First-principles data

In experiments on MgS4Sc2 (Fd-3m), a = 10.627 Å (diffraction). Within PBEsol, MgS$_4$Sc$_2$ (Fd-3m) is found to have a density of 2.716 g/cc, an avg. NN distance r$_{NN}$ of 2.474 Å, a cell parameter a of 10.58 Å and an average distance between Mg and its 4 nearest neighbours of 2.438 Å.
In experiments on MgO (periclase, Fm-3m), the density is 3.56 g/cm³ (synthetic). magnesium monoxide (P4/mmm) was studied in rev-vdW-DF2, where its density equals 2.084 g/cc, its avg. NN distance r$_{NN}$ equals 1.992 Å and its average distance between Mg and its 4 nearest neighbours equals 1.992 Å.
Within PBE+D3(BJ), NbSe$_6$TaW (Cm) is found to have a density of 8.357 g/cc, an avg. NN distance r$_{NN}$ of 2.561 Å, a cell parameter a of 15.89 Å, a lattice parameter b of 3.375 Å, a unit cell dimension c of 7.355 Å and a lattice angle β of the conventional cell of 110.2 degrees.
cesium lead iodide dibromide (P4/mmm) was studied in r2SCAN, where its density equals 4.624 g/cc, its avg. NN distance r$_{NN}$ equals 3.262 Å, its cell parameter a equals 5.948 Å, its unit cell dimension c equals 6.362 Å, its average distance between Br and its 2 nearest neighbours equals 2.974 Å and its average distance between I and its 2 nearest neighbours equals 3.181 Å.